We ran DFT-PBEsol on Zr$_4$CoAg in P4/mmm and found that its formation energy is -0.17 eV/atom.
We ran MS-PBEl on HfCdGa$_2$ in P4/mmm and found that its formation energy is -0.31 eV/atom.
When Rb$_2$PoI$_6$ in I4/m is calculated with SG4, the formation energy is -0.94 eV/atom.
We ran DFT (LDA) on ordered HgS$_{0.25}$Se$_{0.25}$Te$_{0.5}$ in I$\bar{4}$2m and found that its formation energy is -0.17 eV/atom.
We ran RPA@r2SCAN on RbBiS2 in R3m and found that its formation energy is -0.95 eV/atom.
Experimentally, CdS (F-43m) has a formation enthalpy of -147.6 kJ/mol (powder, 298 K, oxide melt drop solution calorimetry). When hawleyite (cadmium sulfide) is calculated with DFT-HSE06, the formation energy is -0.79 eV/atom.
We ran DFT-HSE06 on CaGa2Sb2O7 in R32 and found that its formation energy is -1.87 eV/atom.
We ran DFT-PBEsol on barium indate in P4/mmm and found that its formation energy is -2.10 eV/atom.
When CaTiIrIn in F-43m is calculated with DFT-PBEsol, the formation energy is -0.31 eV/atom.
We ran PET-OMAD-S (machine-learned potential) on LiTiPdTl in F$\bar{4}$3m and found that its formation energy is -0.32 eV/atom.
We ran HSE06+D3(BJ) on SrTl$_2$O$_2$ in R$\bar{3}$m and found that its formation energy is -1.53 eV/atom.
We ran DFT (LDA) on TiNbMoAl$_5$ in P4/mmm (remark: doubtful: it includes the strain energy of another functional's geometry) and found that its formation energy is -0.28 eV/atom.
We ran DFT-HSE06 on SrRhGa$_6$ in P4/mmm (remark: doubtful: it includes the strain energy of another functional's geometry) and found that its formation energy is -0.52 eV/atom.
When Cd2Be4S5Se in R3m is calculated with PET-OMAD-S (machine-learned potential), the formation energy is -0.80 eV/atom.
When Sr2Ir in Fm-3m is calculated with TM, the formation energy is 0.14 eV/atom.
When ZnIn2Se4 in R3m is calculated with rVV10, the formation energy is -0.49 eV/atom.
We ran DFT-PBEsol on GaPV$_2$O$_8$ in C2/m and found that its formation energy is -1.99 eV/atom.
We ran DFT (LDA) on Na$_2$CuPS$_4$ in I$\bar{4}$ (remark: doubtful: it relaxed to a cell whose proportions differ from the given one's by over 8%) and found that its formation energy is -0.80 eV/atom.
When LaPrPt10 in Immm is calculated with PET-OMat-S (machine-learned potential), the formation energy is -0.76 eV/atom.
We ran r2SCAN+D3(BJ) on MgY$_2$O$_4$ in Cmcm and found that its formation energy is -3.40 eV/atom.
When Zn$_2$PbGeP$_4$ in I$\bar{4}$ is calculated with DFT-PBEsol, the formation energy is -0.09 eV/atom.
When ordered Mg$_{0.25}$Cd$_{0.5}$Zn$_{0.25}$S in P$\bar{4}$2m is calculated with DFT-PBEsol, the formation energy is -0.86 eV/atom.
We ran PET-OMat-S (machine-learned potential) on ordered CaZnS$_{1.5}$Se$_{0.5}$ in Pm and found that its formation energy is -1.31 eV/atom.
We ran RPA@r2SCAN on ordered Cs$_{0.5}$Rb$_{0.5}$H$_2$P in Pm and found that its formation energy is -0.34 eV/atom.